{"formula": "orthorhombic AlGa2N3", "sg": "C222, orthorhombic", "xc": "GAM", "energy of formation [eV per atom]": -0.36}
{"formula": "orthorhombic AlSbO4 (aluminum antimonate)", "sg": "Cmcm, orthorhombic", "xc": "HSE06 hybrid DFT", "calculated band gap [eV]": 3.25}
{"formula": "trigonal PPb", "sg": "P-3m1, trigonal", "xc": "rev-vdW-DF2", "volume [Å³ per atom]": 24.3}
{"formula": "orthorhombic Cl4Li2Mg", "sg": "Cmmm, orthorhombic", "xc": "GGA-PBEsol", "energy of formation [eV per atom]": -1.91}
{"formula": "hexagonal AsFe3W2", "sg": "P63/mmc, hexagonal", "case": "using the W2Fe3P cell parameters", "xc": "GGA-PBEsol", "net moment [μB per atom]": 0.33}
{"formula": "NaYIn2I6", "sg": "R3", "xc": "LAK", "calculated smallest direct gap [eV]": 3.105}
{"formula": "Heusler CuNi2Sn", "case": "biaxial ε∥ = -3%, (111) plane", "observed": "unstrained CuNi2Sn (D0_3, Fm-3m): a = 5.934 Å", "xc": "r2SCAN meta-GGA", "lattice constant a [Å]": 5.853, "density [g/cm³]": 9.949, "mean distance to the nearest neighbour [Å]": 2.494, "shortest distance from Sn to its first shell of neighbours [Å]": 2.516, "longest distance from Sn to its first shell of neighbours [Å]": 2.589, "strain normal to the (111) plane [%]": 2.681}
{"formula": "tetragonal Co2MnPd9", "sg": "P4/mmm, tetragonal", "xc": "r2SCAN meta-GGA", "transverse speed of sound in a polycrystal [km/s]": 2.389, "elastic Debye temperature [K]": 327.9}
{"formula": "monoclinic Cd3Mg2S6Zn", "sg": "P2/m, monoclinic", "xc": "HSE06@PBE", "calculated smallest direct gap [eV]": 1.854}
{"formula": "VF4", "sg": "P21/c", "case": "spins alternating (001) planes", "observed": "VF4 (P21/c): volume = 12.83 Å³/atom (diffraction)", "xc": "rev-vdW-DF2", "volume [Å³ per atom]": 12.6}
{"formula": "tetragonal BaCeCo2O6", "sg": "P4/mmm, tetragonal", "case": "at a pressure of 6 GPa", "xc": "GGA-PBEsol", "net moment [μB per atom]": 0.20}
{"formula": "Ba2MnNbO6", "sg": "Fm-3m", "case": "spins alternating (001) planes", "xc": "r²SCAN+rVV10", "net moment [μB per atom]": 0.00}